compound & symmetry & method & remark & theoretical band-gap energy [eV] & experiment \\
\hline
CrDyO$_3$ & Pnma, No. 62 & r2SCAN+U & 4f levels left out & 3.0 & band gap 3.28 eV (powder, UV-Vis diffuse reflectance) \\
Cu2ZnMn(AsO4)2 & C2/m & HSEsol & - & 1.7 & - \\
ReZrO$_4$ & I4$_1$md, No. 109 & DFT-HSE06 & - & 1.8 & - \\
InPdCoSc & P4/nmm, No. 129 & r2SCAN+rVV10 & - & 0.0 & - \\
SnCoNiO$_5$ & Cc, No. 9 & r2SCAN+U+rVV10 & - & 0.2 & - \\
AgSbTeS & Pnma & DFT-HSE06 & - & 0.9 & - \\
SrCu3O4 & P4/mmm & r2SCAN+U & - & 0.4 & - \\
MnAl2 & I41/amd & DFT-r2SCAN & - & 0.0 & - \\